Computed values

Sc5InN6 [P2/m, #10] | HSE06 | volume: 11.5 Å³/atom
Pb4S3Se [P4/mmm] | PBEsol | volume: 26.4 Å³/atom
Ba2LaNbO6 [C2/m], -2% uniaxial strain along [100] | PBEsol | volume: 15.7 Å³/atom [measured: unstrained Ba2LaNbO6 (C2/m): volume = 16.10 Å³/atom (diffraction)]
KLuSe2 [P-3m1], -2% biaxial strain in the (10-10) plane | r2SCAN | volume: 27.4 Å³/atom
NaGeH [P21/m] | r2SCAN | volume: 17.5 Å³/atom
LiNaGeF6 [P312, #149] | r2SCAN+SOC | volume: 11.8 Å³/atom
SnHg2ZnTe4 [P3m1] | LDA | volume: 33.8 Å³/atom
1T-PdTe2, -2% [11-20] uniaxial strain | MS1 | volume: 23.8 Å³/atom [measured: unstrained PdTe2 (P-3m1): volume = 23.90 Å³/atom (113 K, diffraction)]
InB3Sb2As2 [Amm2, #38] | r2SCAN+D3(BJ)-ATM | volume: 19.3 Å³/atom
RuPt3 [Cmmm, #65] | BEEF-vdW | volume: 15.4 Å³/atom
SrAuSn3 [I4mm, #107] | LDA | volume: 26.3 Å³/atom
Li2CdSnTe4 [I-42m, #121] | r2SCAN | volume: 33.0 Å³/atom